GW (G0W0@PBEsol) run on trigonal SnI₂ (tin diiodide) in P3m1 finished: calculated bandgap energy = 2.5 eV; vs measured: SnI2 (C2/m): band gap 2.4 eV
HSE12 run on Pd9CdIn2 in P-3m1 finished: calculated bandgap energy = 0.0 eV
DFT-HSE06 run on tetragonal CuAgCoBr₄ in I4̄, uniaxially strained by +3% along [110] finished: calculated bandgap energy = 3.1 eV
optB88-vdW run on monoclinic Sr₂ZnIn₃ in Cm, in the Sr₂MgIn₃ lattice finished: calculated bandgap energy = 0.0 eV
DFT-r2SCAN run on MgCd3Se2Te2 in Cmm2 finished: calculated bandgap energy = 1.3 eV
DFT-HSE06 run on LuAu4 in I4/mmm finished: calculated bandgap energy = 0.0 eV
DFT-HSE06 run on orthorhombic Fr₄BiAsSb₄ in Fmm2 finished: calculated bandgap energy = 0.6 eV
SCAN run on cubic CrIr₃ in Pm3̄m, uniaxially strained by +1% along [111] finished: calculated bandgap energy = 0.0 eV
r2SCAN50 run on Pb6STe5 in C2/m finished: calculated bandgap energy = 2.7 eV
DD-r2SCANH run on trigonal HfZrTiO₆ in P3m1 finished: calculated bandgap energy = 4.5 eV
DD-RSH-CAM run on trigonal AgAlS₂ (silver aluminum disulfide) in P3m1, (112̄0)-plane biaxial strain: -0.75% finished: calculated bandgap energy = 3.0 eV; vs measured: unstrained AgAlS2 (I-42d): band gap 3.13 eV (single crystal, room-temperature gap)
rSCAN run on orthorhombic Cs₂P₂SO₅ in Imm2 finished: calculated bandgap energy = 4.7 eV
mTASK run on gamma-TaNO, (100)-plane biaxial strain: -2.4% finished: calculated bandgap energy = 3.2 eV; vs measured: unstrained TaNO (C2/m): optical gap 2.15 eV (roughly, at an unstated temperature)
HSEsol+SOC run on monoclinic SrCaCdTeO₆ in Cm finished: calculated bandgap energy = 3.6 eV
DFT-HSE06 run on rhombohedral ZnS (zinc(II) sulfide) in R3m, in the ZnSe lattice finished: calculated bandgap energy = 2.8 eV; vs measured: unstrained ZnS (zincblende, F-43m): band gap 3.66 eV (300 K)
DFT-HSE06 run on hexagonal CaInAl in P6̄2m finished: calculated bandgap energy = 0.0 eV
DFT-HSE06 run on hexagonal TiSe (titanium(II) selenide) in P6₃/mmc, uniaxially strained by +0.5% along [0001] finished: calculated bandgap energy = 0.0 eV
DFT-PBEsol run on cubic Pt₃Ga in Pm3̄m, in the Pt₃Pb lattice finished: calculated bandgap energy = 0.0 eV
SCAN+rVV10 run on tetragonal H₄NI finished: calculated bandgap energy = 4.2 eV
SG4 run on hexagonal Ir₂Si in P6̄2m finished: calculated bandgap energy = 0.0 eV
DFT-HSE06 run on tetragonal AlB₂N₃ in I4̄m2 finished: calculated bandgap energy = 4.7 eV
HSEsol run on HfVW2 in F-43m, on the lattice of NbVW2 finished: calculated bandgap energy = 0.0 eV
DFT-HSE06 run on V4InSiC2 in P-6m2, on the lattice of V4InGaC2 finished: calculated bandgap energy = 0.0 eV
DFT-HSE06 run on TiSiC2 in R3m, at 4.5 GPa finished: calculated bandgap energy = 2.1 eV
DFT-HSE06 run on tetragonal BaZnGa₂Si in I4̄m2 finished: calculated bandgap energy = 0.0 eV
DFT-PBEsol run on orthorhombic Zn₂SnO₄ (dizinc stannate) in Pbam finished: calculated bandgap energy = 1.3 eV
DFT-HSE06 run on orthorhombic TaVIr₂O₈ in Immm, +1% (001) biaxial strain, out-of-plane dimension fixed finished: calculated bandgap energy = 0.0 eV
DFT-HSE06 run on Cu2ZnGeTe4 in I-42m, -3% uniaxial strain along [110] finished: calculated bandgap energy = 0.3 eV
r2SCAN0 run on hexagonal La2O3 in P-3m1 finished: calculated bandgap energy = 6.4 eV; vs measured: band gap 5.4 eV
SOGGA11 run on tetragonal Cu₄As in I4/m, uniaxially strained by +2.4% along [110] finished: calculated bandgap energy = 0.0 eV
AK13 run on Y2BiSbS6 in Pm finished: calculated bandgap energy = 1.5 eV
AM05 run on BaAlAu2Ga in I-4m2, on the lattice of BaMgAu2Ga finished: calculated bandgap energy = 0.0 eV